First-principles data

compound	space group	case	theory	result	experimental value
Janus SnSSe	P3m1	at 4 GPa	PBE+D3(BJ)	lattice constant a 3.704 Å; lattice constant c 5.533 Å; density 5.803 g/cm³; mean distance to the nearest neighbour 2.617 Å; shortest distance from Se to its first shell of neighbours 2.673 Å; longest distance from Se to its first shell of neighbours 2.673 Å	-
Se	P3121, #152	uniaxial strain ε = +1% along [0001]	PBE+D3(BJ)	lattice constant a 4.018 Å; lattice constant c 5.185 Å; density 5.428 g/cm³; mean distance to the nearest neighbour 2.450 Å; shortest distance from Se to its first shell of neighbours 2.450 Å; longest distance from Se to its first shell of neighbours 2.450 Å	unstrained Se (gray, hexagonal, P3121): a = 4.364, c = 4.959 Å; unstrained Se (trigonal, P3121): density 4.819 g/cm³ (298 K)
marcasite-type FeSe2	Pnnm, #58	-	r²SCAN	lattice constant a 4.782 Å; lattice constant b 5.759 Å; lattice constant c 3.583 Å; density 7.195 g/cm³; mean distance to the nearest neighbour 2.361 Å	a = 4.788, b = 5.778, c = 3.582 Å (198 K, diffraction, on the paper's own axes), density 7.2 g/cm³ (ferroselite, directly measured, natural mineral)
SnLiSr	P63/mmc, #194	-	GGA-PBEsol	lattice constant a 5.063 Å; lattice constant c 14.81 Å; density 4.309 g/cm³; mean distance to the nearest neighbour 3.088 Å; shortest distance from Li to its first shell of neighbours 2.933 Å; longest distance from Li to its first shell of neighbours 2.933 Å	-
SeS2	C2, #5	+2% (010) biaxial strain	PBE+D3(BJ)	lattice constant a 7.276 Å; lattice constant b 4.181 Å; lattice constant c 9.498 Å; density 3.289 g/cm³; mean distance to the nearest neighbour 2.151 Å; shortest distance from Se to its first shell of neighbours 2.284 Å	-
Ga2AlIn3N6	P31m, #157	uniaxial strain ε = +1.5% along [0001]	GGA-PBEsol	lattice constant a 5.760 Å; lattice constant c 5.563 Å; density 6.181 g/cm³; mean distance to the nearest neighbour 1.976 Å; shortest distance from Ga to its first shell of neighbours 1.935 Å; longest distance from Ga to its first shell of neighbours 2.032 Å	-
SnCdO2	P4mm, #99	-	rev-vdW-DF2	lattice constant a 4.052 Å; lattice constant c 16.63 Å; density 6.401 g/cm³; mean distance to the nearest neighbour 2.236 Å	-
ScBiFe2O6	R3	-	GGA-PBEsol	lattice constant a 5.282 Å; lattice constant c 13.65 Å; density 6.973 g/cm³; mean distance to the nearest neighbour 1.988 Å; shortest distance from Bi to its first shell of neighbours 2.312 Å; longest distance from Bi to its first shell of neighbours 2.416 Å	-